Simulation summary

formula, symmetry, system, method, result, experimental value
TiRu2Al, P4/mmm, -, GGA-PBE, density 8.149 g/cm³; mean distance to the nearest neighbour 2.631 Å; lattice constant a 3.052 Å; lattice constant c 6.058 Å; mean distance from the Ti site to its 8 nearest neighbours 2.648 Å, -
ZrN, P63/mmc, on the lattice of NbN, r²SCAN, lowest optical phonon at the zone centre (negative if imaginary) 212.4 cm⁻¹, -
VSr3O4, "Pm-3m, No. 221", -, GGA-PBEsol, net magnetic moment 0.0 μB per atom, -
ZnPb2F6, "I4/mmm, No. 139", -, HSE06@PBE, calculated smallest direct gap 6.272 eV, -
matlockite-type SrFBr, P4/nmm, -, GGA-PBEsol, static dielectric constant 9, -
CuGdSrO4, "I4mm, No. 107", -, MACE-MPA-0 (machine-learned potential), volume 13 Å³ per atom, -
Sr2TiN2Br2, I4/mmm, at 5 GPa, PBE+rVV10L, volume 18 Å³ per atom, -
alpha-quartz silicon dioxide, "P3221, No. 154", -, GGA-PBE, transverse speed of sound in a polycrystal 4.128 km/s; elastic Debye temperature 562.2 K, "transverse speed of sound 4.09 km/s (295 K, Voigt-Reuss-Hill average of measured elastic constants), Debye temperature 574 K (low quartz, from elastic constants, from averaged shear and compressional velocities)"
HfGe2SiO8, Pmmm, +1.5% uniaxial strain along [001], HSE06@PBE, calculated smallest direct gap 3.439 eV, -
NaBr (sodium bromide), "P63/mmc, No. 194", initial structure: wurtzite, AM05, bulk modulus 15 GPa, "NaBr (rocksalt, Fm-3m): bulk modulus 19.9 GPa (293 K)"
TiCr3Al2C2, P3m1, "+2.4% uniaxial strain along [11-20], other dimensions held", GGA-PBEsol, mean distance to the nearest neighbour 2.139 Å; shortest distance from Al to its first shell of neighbours 2.652 Å; longest distance from Al to its first shell of neighbours 2.934 Å, -
TiSnPb2O6, "P4mm, No. 99", -, GGA-PBE, formation energy -1.9 eV per atom, -
NiPt, P-6m2, "+3.6% uniaxial strain along [0001], other dimensions held", vdW-DF-C09, net magnetic moment 0.5 μB per atom, "unstrained Ni0.5Pt0.5 (alloy, Fm-3m): saturation moment per atom 0.22 μB (average moment per atom)"
NbHf4N5, "Immm, No. 71", -, PET-OMat-S (machine-learned potential), volume 12 Å³ per atom, -
ordered GaAs0.5Sb0.5, "Pmm2, No. 25", ε_biax = -2.4% in the (100) plane, GGA-PBE, volume 26 Å³ per atom, -
rutile HfO2, P42/mnm, -1% uniaxial strain along [100], CHGNet 0.3.0 (machine-learned potential), volume 13 Å³ per atom, unstrained HfO2 (P21/c): volume 11.53 Å³/atom (diffraction)
Al3P2As, Imm2, +1% uniaxial strain along [001], PET-OMAD-S (machine-learned potential), volume 21 Å³ per atom, -
Zn2MgTe3, "P3m1, No. 156", -, GGA-PBE, shear modulus (Hill average) 17.81 GPa; Young's modulus (Hill average) 46.42 GPa; elastic constant C11 66.84 GPa; elastic constant C12 26.61 GPa; elastic constant C13 23.29 GPa, -
HgMn3Cs4F12, "R-3m, No. 166", -, PBE+U, net magnetic moment 0.2 μB per atom, -
GeSi2, Imma, -, GFN1-xTB (tight binding), volume 23 Å³ per atom, -
SnInCuAu2, "P3m1, No. 156", -, PW91, density of states within about 0.2 eV of the Fermi level 0.324 states/eV per atom, -
β-YDS, -, -, GGA-PBE, mean electron effective mass 0.53 electron masses, -
ordered W0.5Mo0.5S2, -, "ultrathin sheet, -1% uniaxial strain along the shortest lattice vector", GGA-PBEsol, calculated smallest direct gap 1.839 eV, -
Mo4W3Al, "P2, No. 3", -, PET-MAD-S 1.6 (machine-learned potential), volume 16 Å³ per atom, -